Computed values

In experiments on Sb2O3 (Pccn), the optical gap is 3.32 eV (taking the transition as direct, at an unstated temperature, by diffuse reflectance, on a powder). At the HSE06 hybrid DFT level, cubic antimony(III) oxide shows a calculated direct band gap of 4.52 eV.
At the HSE06 hybrid DFT level, rhombohedral InGd3O6 (R-3) shows a calculated direct band gap of 5.20 eV.
According to HSE06 hybrid DFT, CaAg2SnS4 (P-42m) has a calculated direct band gap of 1.85 eV and a calculated E_gap with SO coupling of 1.79 eV.
At the HSEsol level, cubic Bi4Cu3La3 (I-43d) shows a calculated direct band gap of 0.59 eV, a calculated E_gap with SO coupling of 0.25 eV, a ρ of 9.71 g cm⁻³ and a signed distance to the hull of all other phases (positive above) of -37 meV atom⁻¹.